Calculated properties

r2SCAN run on LiSr2Mg (Fm-3m) finished: volume per atom = 37.8 A^3/atom
r2SCAN run on SrHg(SeO3)2 (P21/c) finished: volume per atom = 17.2 A^3/atom
r2SCAN run on potassium tetrachloropalladate(II) (P4/mmm) finished: volume per atom = 29.2 A^3/atom; vs experimental value: volume = 28.77 Å³/atom (diffraction)
r2SCAN+rVV10 run on MgMn2As2 (P-3m1) finished: volume per atom = 19.3 A^3/atom
r2SCAN+rVV10 run on Ac2MgSb4 (P-4m2) finished: volume per atom = 32.8 A^3/atom
r2SCAN run on palladium diselenide (Pa-3) finished: volume per atom = 20.2 A^3/atom; vs experimental value: PdSe2 (Pbca): volume = 21.20 Å³/atom (diffraction)
r2SCAN+U+rVV10 run on NH4VCl4 (I41/a) finished: volume per atom = 17.6 A^3/atom
r2SCAN run on MnV4N5 (R3m) finished: volume per atom = 8.5 A^3/atom